Computed values

According to r2SCAN+SOC, FrBiBr6 [R-3] has a volume of 37.5 Å³ per atom.
At the HSE06+D3(BJ) level, black P [Cmce, orthorhombic] (-0.75% [100] uniaxial strain) shows a calculated energy gap of 0.00 eV. Experimentally, unstrained P (black phosphorus (orthorhombic), Cmce) has a band gap of 0.33 eV (4.4 K, scanning tunneling spectroscopy).
At the PET-MAD-S 1.6 (machine-learned potential) level, rock-salt SrSe [Fm-3m] (-1.2% biaxial strain in the (001) plane) shows an energy difference ΔE with respect to the unstrained lattice of 3.288 meV atom⁻¹ and a ⟨σ_∥⟩ (tension positive) of -1.471 GPa.
At the DFT-PBEsol level, La4Se3O4 [Amm2, orthorhombic] (ε_biax = -0.8% in the (010) plane) shows a volume of 20.2 Å³ per atom. As measured, unstrained La4Se3O4 (Amm2) has a volume of 21.02 Å³/atom (298 K, diffraction).
At the PET-OMat-S (machine-learned potential) level, Ag3Y6Al2In [Immm, orthorhombic] (lattice fixed to that of Mg3Y6Al2In) shows a lowest optical phonon frequency at Γ (imaginary shown as negative) of 27.75 cm⁻¹.
According to DFT-HSE06, Ta2W2Cu [I4/mmm] has a calculated energy gap of 0.00 eV.
At the DFT-r2SCAN level, double perovskite Cs2NaInCl6 (remark: without LO-TO splitting) shows a highest phonon wavenumber at q = 0 (without LO–TO splitting) of 288 cm⁻¹. In experiments on it, the highest zone-centre phonon is 294.6 cm⁻¹ (single crystal, Raman spectroscopy).
At the HISS level, Re3Ga [Fm-3m] (on the lattice of Mn3Ga) shows a D(E) averaged from about 0.2 eV below to about 0.2 eV above E_F of 0.734 states/eV per atom.
According to DFT-PBEsol, CsYLuF7 [Amm2, orthorhombic] has a static k value of 8.2.
According to DFT (LDA), Cu3Au-type NbIr3 (+2% [110] uniaxial strain) has a D(E) averaged from about 0.2 eV below to about 0.2 eV above E_F of 0.408 states/eV per atom, an average electron speed at the Fermi level of 6.122 10⁵ m/s, an energy difference ΔE with respect to the unstrained lattice of 10.31 meV atom⁻¹ and an axial stress under uniaxial loading (tensile positive) of 10.88 GPa.
At the r2SCAN+D4 level, K2NaH3F6 [C2/m] shows a highest Gamma-point phonon wavenumber of the calculated cell of 1421 cm⁻¹ and a mixing enthalpy with respect to R-3m KHF2 and R-3m NaHF2 of 4.578 meV atom⁻¹.
At the DFT (LDA) level, HfTiPd [P4/nmm] (on the lattice of HfTiCu) shows a D(E) averaged from about 0.2 eV below to about 0.2 eV above E_F of 0.855 states/eV per atom.